Computed values

Formula & Symmetry & System & Method & Theoretical band gap [eV] & observed \\
\hline
PdAu$_3$In & Cmcm & (001) surface plane, 7.9 Å film & DFT-HSE06 & 0.00 & - \\
TlPO$_3$ & P2$_1$/c & (001) surface plane, 12.1 Å film & HSE12s & 5.26 & - \\
Zr$_3$Ir$_2$PdAl$_3$ & P-62m & - & BEEF-vdW & 0.00 & - \\
Sc$_2$SnSe & R-3m & - & DFT-PBEsol & 0.00 & - \\
Co3Al2Si & P4/mmm & (110) surface, 5.9 Å film & HISS & 0.00 & - \\
WAg & Cmme & (100) surface, 7.9 Å film & DFT-HSE06 & 0.00 & - \\
SrO$_2$ & Cmcm & (100) surface plane, 7.7 Å film & DFT-HSE06 & 3.88 & - \\
Mg$_2$Rh & - & (110) surface slab, about 11 Å thick & rMS-RPBEl & 0.00 & - \\
GaSF & R3m & 2D sheet, 1 layer & TASK & 5.13 & - \\
MoCo$_3$Ni$_4$ & I4/mmm & (100) surface plane, 8.7 Å film & DFT-PBEsol & 0.00 & - \\
B-Ta$_2$O$_5$ & C2/c & (001) surface plane, 8.0 Å film & HSEsol & 4.39 & bulk Ta2O5 (phase not stated): band gap 3.9 eV \\
CdSn$_3$Te$_4$ & P4/mmm & (110) surface plane, 12.4 Å film & DFT-r2SCAN & 0.00 & CdSn3Te4 (rock salt, Fm-3m): optical gap 0.8 eV (film, 298 K, direct, approximate, optical transmission) \\
B2 RhAl & Pm-3m & - & DFT-HSE06 & 0.00 & - \\
Sc$_5$Ni & P-1 & - & DFT-PBEsol & 0.00 & - \\
TaNbMo$_2$ & Cmm2 & (010) surface plane, 11.4 Å film & HSE12s+SOC & 0.00 & - \\
PdAu$_2$Cu$_2$Zn$_2$ & C2/m & (001) surface plane, 12.5 Å film & DFT-HSE06 & 0.00 & - \\
Ag$_4$Hg$_2$SiGeS$_6$Te$_2$ & Pm & - & M08-HX & 3.49 & - \\
Ag$_5$Cu & Amm2 & - & HSE12 & 0.00 & - \\
LaTaO4 & Cmc21 & - & DFT-HSE06 & 4.98 & - \\
WMoCrC$_3$ & P3m1 & (11-20) surface plane, 7.1 Å film & HSEsol & 0.00 & - \\
NaRuPb2O6 & P21/c & (001) surface, 8.1 Å film & DFT-HSE06 & 0.00 & - \\
GeI2 & P63mc & sheet, 4 layers & rev-vdW-DF2 & 2.07 & bulk GeI2 (P-3m1): band gap 2.59 eV (optical measurement) \\
VMoRu & P4/nmm & (101) surface, 11.5 Å film & DFT-HSE06 & 0.00 & - \\
FePt4 & I4/m & (110) surface, 8.7 Å film & DFT-HSE06 & 0.00 & - \\
CuZn$_2$Al & I4/mmm & (100) surface plane, 5.6 Å film & DFT-r2SCAN & 0.00 & - \\
Pd$_2$CuIn & P3m1 & (11-20) surface plane, 7.3 Å film & HISS & 0.00 & - \\
RuOs3Te4Se4 & C2/m & - & DFT-HSE06 & 0.47 & - \\
B2 VRu & - & - & HSE12s & 0.00 & band gap 0 eV (CsCl type, a metal, no gap) \\
InGa$_3$As$_2$P$_2$ & Pmm2 & - & r2SCAN0 & 2.36 & - \\
La$_2$Ni$_3$PtSi$_4$ & P-4m2 & - & HISS & 0.00 & - \\
CoTiO$_3$ & R-3 & - & revTPSS & 0.70 & band gap 2.36 eV (powder, UV-vis absorption) \\
MoNiB$_2$ & - & (001) surface slab, about 13 Å thick (on the ordered crystal's own axes) & DFT-r2SCAN & 0.00 & - \\